DFT results

compound & space group & case & functional & remark & result & experimental value \\
\hline
NbAu$_2$ & P6/mmm, No. 191 & Pt substituting for Au, with 3.12% platinum & GAM & doubtful: the cells may differ in a second way, such as a distortion that only some of them made, so their differences needn't come from the stated change & DOS within ~0.4 eV of E$_F$ 0.400 states/eV per atom & - \\
Nb$_3$SnC & Cmcm, No. 63 & - & PET-OMat-S (machine-learned potential) & - & formation energy -0.4 eV/atom & - \\
CdTe & P4$_2$/mnm, No. 136 & - & MS-PBEl & - & formation energy -0.4 eV/atom & CdTe (F-43m): formation enthalpy -93 kJ/mol (298 K, thermochemical tables) \\
Hf5Ga & Cmmm & (010) surface, 13.1 Å film & r2SCAN & - & E$_{vac}$ − E$_F$ 4.1 eV & - \\
In$_3$PAs$_2$(10$\bar{1}$0) surface & P$\bar{3}$m1, No. 164 & slab thickness = 3.4 Å & HISS & doubtful & DOS within ~0.2 eV of E$_F$ 0.423 states/eV per atom & - \\
CaZrV$_2$O$_8$ & I$\bar{4}$m2, No. 119 & - & HSE06 & - & theoretical bandgap 4.1 eV & - \\
CoPtNi$_2$Al$_2$ & P4mm, No. 99 & Zn substituting for Co, 1 of 4 replaced & PBEsol & - & DOS within ~0.4 eV of E$_F$ 0.729 states/eV per atom; spin polarisation near the Fermi level -18.92 %; total magnetization of the cell 3.088 μ_B; maximum site-projected spin moment 1.236 μ_B & - \\
AlB$_2$N$_3$ & P$\bar{4}$m2, No. 115 & Si substituting for B (site 2 of 2), with 12.5% silicon & r2SCAN & - & lattice parameter a 2.761 angstrom; c-axis lattice parameter 11.91 angstrom; mean distance between the dopant and its 4 nearest neighbours 1.742 angstrom; relative variation of the volume per atom 4.193 % & - \\
ordered ZnS$_{0.25}$Se$_{0.75}$ & P$\bar{4}$m2, No. 115 & Al substituting for Zn (next to 4 Se), 1 of 16 replaced & r2SCAN & - & lattice parameter a 3.982 angstrom; c-axis lattice parameter 11.23 angstrom; mean distance between the dopant and its 4 nearest neighbours 2.430 angstrom; relative variation of the volume per atom 1.587 % & - \\
CaIrO3 & Cmcm & (110) surface, 12.1 Å film & BLYP & doubtful & maximum site-projected spin moment 0.002 μ_B & - \\
ScFeIrRh(110) surface & F$\bar{4}$3m, No. 216 & slab thickness = 8.7 Å & PBEsol & - & magnetic moment 1.0 Bohr magnetons per atom & - \\
Ga$_2$GeO$_5$ & C2/c, No. 15 & - & r2SCAN+rVV10 & doubtful: it includes the strain energy of another functional's geometry & formation energy -2.0 eV/atom & - \\
Nb9AlB17 & C2/m & far pair & r2SCAN & - & shortest Al···Al pair distance d$_{min}$ 3.610 angstrom & - \\
orthorhombic Ba$_2$In$_2$O$_5$ & - & Pb substituting for In (6-fold site), 1 of 8 replaced & vdW-DF-C09 & - & theoretical max. energy gap near E$_F$ 0.700 eV; theoretical HOMO-LUMO energy gap ΔE$_{HL}$ 0.000 eV & Ba2In2O5 (Ima2): optical gap 2.94 eV (at an unstated temperature, by diffuse reflectance spectroscopy, on a polycrystal) \\
Ti$_3$In & Pm$\bar{3}$n, No. 223 & neutral antisite In on the Ti sublattice, 32 atoms/cell & PBEsol & - & DOS within ~0.4 eV of E$_F$ 1.321 states/eV per atom & - \\
Sr$_2$Zn$_3$As$_2$O$_2$(100) surface & I4/mmm, No. 139 & slab thickness = 8.1 Å & PBEsol & - & ionization energy 3.8 eV & - \\